DFT results

rhombohedral barium titanate in R3m, #160 was studied in WC, where its calculated E_g (direct) equals 3.025 eV. When BaTiO3 (P4mm) is measured, the smallest direct gap is 3.05 eV (298 K, optical absorption).
dhcp aluminum was studied in EAM (force field), where its cell volume per atom equals 16.9 Å³/atom. When Al (Fm-3m) is measured, the volume is 16.60 Å³/atom (diffraction).
Within Stillinger-Weber (force field), HgZnS2 in P3m1 (-3% biaxial strain in the (0001) plane) is found to have a strain energy per atom of 15.80 meV per atom and a mean in-plane normal stress in the tension-positive convention of -3.471 GPa.
Within optB88-vdW, MoSeTe in P-6m2, #187 is found to have an electron effective mass m* of 0.72 mₑ.